At the r2SCAN+rVV10 level, the skutterudite Sn3Ir2Te3(31-42) surface (space group R-3, rhombohedral) shows a surface energy of 1.18 J/m^2. According to r2SCAN, LiPt3 (space group Pm-3m, cubic) has a shear modulus μ of 92 GPa and a Young's modulus (Y) of 241 GPa. According to r2SCAN, the Mg7CdZn4O12(01-11) surface (space group P3m1, trigonal) has a surface energy of 0.91 J/m^2. At the r2SCAN level, K2HgGeTe4 (space group I-42m, tetragonal) shows a compression modulus of 19 GPa. At the HSE06 level, La3AgN (space group Cmcm, orthorhombic) shows a calculated bandgap of 0.00 eV. According to r2SCAN, Au2TeS (space group Cm, monoclinic) has a compression modulus of 22 GPa. At the r2SCAN level, Mn2ZnGa (space group P4/mmm, tetragonal) shows an E_f of -0.19 eV/atom. At the r2SCANh level, ZrTi7O16 (space group Immm, orthorhombic) shows a magnetic moment per atom of 0.00 μB per atom. According to r2SCAN, the La2ZrO5(210) surface (space group Pnma, orthorhombic) has an E_vac − E_VBM of 5.95 eV. According to r2SCAN, Hf4ZrN4 (space group C2/m, monoclinic) has a compression modulus of 236 GPa. At the r2SCAN level, a neutral vacant palladium site in Gd2PdAl3 (space group P63/mmc, hexagonal) (under palladium-rich conditions) shows a ΔEf of 3.33 eV. According to HSE06, Li2Zn2Mo2O9 (space group P-3c1) has an E_f of -1.90 eV/atom. At the r2SCAN level, the (110) surface of MnCoAl (space group I4mm) shows a surface energy of 1.95 J/m^2. According to r2SCAN, Ta13Cr3 (space group Amm2, orthorhombic) has a magnetic moment per atom of 0.00 μB per atom. At the r2SCAN level, Cr2GeC MAX phase shows a compression modulus of 95 GPa. Measurements on it find a bulk modulus of 182 GPa (compression to 50 GPa). According to r2SCAN, the (11-20) surface of Zr2Mn3Ir (space group R-3m) has a surface energy of 2.12 J/m^2. According to r2SCAN+rVV10, KSbTeO6 (space group P-6c2, hexagonal) has a V/N of 15.5 Å3/atom. According to r2SCAN, CaLaFeSnO6 (space group Pc) has a highest magnetic moment on any atom of 3.92 μ_B, a magnetization of 0.00 T and a lowest energy among non-FM spin configurations, referenced to FM of -30 meV per magnetic atom. According to PBEsol, HfZn2Al (space group P4/mmm, tetragonal) has a V/N of 15.9 Å3/atom. At the r2SCAN+rVV10 level, Mg2SiSe4 (space group Pnma) shows a calculated bandgap of 2.58 eV. At the r2SCAN level, the LiLaPd2(110) surface (space group Pmmn, orthorhombic) shows a WF of 3.21 eV. At the r2SCAN level, the K3Au5Pb(011) surface (space group Imma, orthorhombic) shows a surface energy of 0.50 J/m^2. At the r2SCAN+rVV10 level, Ag4Zn3Al2 (space group P-1, triclinic) shows a magnetic moment per atom of 0.00 μB per atom. According to r2SCAN, Y16FeW7O48 (space group P1) has a V/N of 12.9 Å3/atom. At the G0W0@r2SCAN level, LuBi2O4Cl (space group P4/mmm, tetragonal) shows a calculated G0W0 band gap of 3.02 eV. According to r2SCAN, the Ta6NbW3(001) surface (space group P21/m, monoclinic) has a surface energy of 2.92 J/m^2. According to r2SCAN, the Ba4Nb14O23(100) surface (space group Cmmm, orthorhombic) has a surface energy of 0.94 J/m^2. According to r2SCAN, the KSnO2(010) surface (space group P-1, triclinic) has a surface energy of 0.15 J/m^2. At the r2SCAN level, the (001) surface of CeTiGe (space group P4/nmm) shows a surface energy of 0.77 J/m^2. At the r2SCAN level, the Cu2Ga2Te3S(11-1) surface (space group C2, monoclinic) shows a surface energy of 0.37 J/m^2. According to HSE06, Li2GeN2 (space group I-42d, tetragonal) has a calculated minimum direct band gap of 4.37 eV and a calculated SOC-corrected band gap of 4.37 eV. According to r2SCANh, Cr7(PO4)6 (space group P-1) has an E_f of -2.44 eV/atom.